Calculated properties

| Crystal | Symmetry | System | Functional | Remark | Result | measured |
|---|---|---|---|---|---|---|
| 6H-silicon carbide | - | initially P63mc | PBE+D3(BJ) | - | calculated energy gap 2.03 eV | band gap = 3.03 eV (6H, 300 K) |
| orthorhombic EuZnSi | Immm, no. 71 | biaxially strained by +1.6% in the (100) plane | DFT (PBEsol) | - | cell volume per atom 21.1 A^3/atom | unstrained EuZnSi (P63/mmc): volume = 23.02 Å³/atom (diffraction) |
| FeSi-type manganese monosilicide | - | ε_biax = +3% in the (111) plane, all other strains zero | DFT-LDA | - | net magnetic moment μ 0.79 Bohr magnetons per atom | unstrained MnSi (P213): saturation moment per atom = 0.2 μB (magnetization measurement) |
| Mn3AlC | Pm-3m | spins alternating (111) planes | TPSS | - | D(E) averaged from about 0.4 eV below to about 0.4 eV above EF 0.769 states/eV per atom; maximum local spin moment 1.644 Bohr magnetons | Mn3AlC (perovskite type, Pm-3m): ordered moment = 1.25 μB (for Mn) |
| PbGeCl4 | R-3m | - | PET-OMat-S (machine-learned potential) | - | cell volume per atom 26.7 A^3/atom | - |
| GeBi2S2Te2 | - | sheet, +0.8% uniaxial strain in its plane, at right angles to a shortest lattice vector | HSE06 hybrid DFT | doubtful | valence band maximum below the vacuum level 5.94 eV | - |
| orthorhombic BaSrSnTiO6 | Pmmm, no. 47 | - | r2SCAN meta-GGA | - | formation energy per atom -2.98 eV/atom | - |
| cubic LiPd2Cu | Fm-3m, no. 225 | - | PET-OMAD-S (machine-learned potential) | without LO-TO splitting | highest Γ-point phonon frequency 389 cm⁻¹ | - |